## AlYSi in #109
r²SCAN results
ΔEf: -0.7 eV per atom

## Ti7AgGa2 in P4/mmm, (001) surface
GGA-PBEsol results
surface energy per unit area: 1.6 J/m2

## SrZnOS (strontium zinc oxysulfide) in #186
HSE results
computed band-gap energy: 3.9 eV

## HgCd2F6 in P3112, (0001) surface
r²SCAN+rVV10 results
E_vac − E_VBM: 8.3 eV

## Pa4CuTl11F32 in #8
PBE0 results
ΔEf: -2.9 eV per atom

## VTi2HfO6 in #146, Va_O^×
r²SCAN results
vacancy-induced change in total magnetic moment: 0.00 μ_B

## Ac7Ca14P6NI28 in #1
r²SCAN results
ΔEf: -1.8 eV per atom

## layered lithium chromite
r²SCAN results
maximum atomic magnetic moment μ_max: 2.37 μ_B
spontaneous magnetization: 0.00 T
energy of the lowest non-ferromagnetic order relative to the ferromagnetic state: -66 meV per magnetic atom
experimental value: ordered moment 2.68 μB (for Cr, neutron diffraction)

## RuNb11Si24 in #21
GGA-PBEsol results
theoretical density: 5.83 g/cm3
signed distance to the hull of all other phases (positive above): 16 meV/atom
density of states at the Fermi level: 0.37 per eV per atom

## AlBiS3 in #40
r²SCAN+rVV10 results
computed band-gap energy: 2.3 eV

## Pt7Rh7Ni2Ta4 in #123
r²SCAN results
average volume per atom: 14 Å^3/atom

## Th2Al16Cu12TlNaO48 in #65
r²SCAN results
average volume per atom: 9 Å^3/atom

## Cu3As (copper(I) arsenide) in #194
r²SCAN+rVV10 results
theoretical density: 8.71 g/cm3
signed distance to the hull of all other phases (positive above): 45 meV/atom
cohesive energy Ec: 3.82 eV per atom
density of states at the Fermi level: 0.24 per eV per atom
experimental value: Cu3As (hexagonal): density 7.85 g/cm³

## As12SeS8 in #2
r²SCAN+rVV10 results
theoretical density: 3.63 g/cm3
signed distance to the hull of all other phases (positive above): 22 meV/atom
cohesive energy Ec: 3.16 eV per atom

## Ta4Ni5O15 in #148
r²SCAN results
computed band-gap energy: 1.8 eV

## BiAl3Te6 in C2/m
r²SCAN+rVV10 results
average volume per atom: 33 Å^3/atom

## BiAlB2O6(10-14) surface in #148
r²SCAN results
E_vac − E_VBM: 6.7 eV

## Sn2TeSe in #26
the RPA on parting layers (on PBEsol's orbitals, with optB88-vdW's spacing and relaxation) results
exfoliation energy in the random phase approximation: 28.6 meV/Å^2

## InAlSe2 in C2/c
r²SCAN+rVV10 results
average volume per atom: 28 Å^3/atom

## Sn3CaNaGeAs4 in #6
r²SCAN+rVV10 results
average volume per atom: 25 Å^3/atom

## BeMgSiC2 in #156
r²SCAN results
magnetic moment: 0.0 Bohr magnetons per atom

## Zr5CN4 in P63/mmc
r²SCAN results
ΔEf: -1.8 eV per atom

## Al9Mg2LiSb8Te4(201) surface in #23
r²SCAN+rVV10 results
surface energy per unit area: 0.7 J/m2

## Mo2HfMnZn2Ba6O18 in #139
r²SCAN results
average volume per atom: 13 Å^3/atom

## TiMnO4 in #65
HSE results
computed direct gap Eg^dir: 1.74 eV

## BeAl2O4 in R-3, (01-12) surface
r²SCAN results
surface energy per unit area: 1.7 J/m2

## Ru2Ag2O7 in #227
r²SCANh results
remark: the magnetic order is undecided
magnetic moment: 0.4 Bohr magnetons per atom

## C12As4N12BrF31 in #1
HSE06+D3 results
computed band-gap energy: 4.9 eV

## ZnMg3N(100) surface in #221
r²SCAN results
surface energy per unit area: 0.8 J/m2

## Ti6TeS14 in R-3
HSE06+D3 results
ΔEf: -1.2 eV per atom

## TiInTl3GeO10 in #31
HSE results
computed band-gap energy: 2.1 eV

## Ga4GeSb2Te in #121
HSE results
computed direct gap Eg^dir: 0.91 eV
bandgap calculated with spin–orbit coupling (SOC): 0.69 eV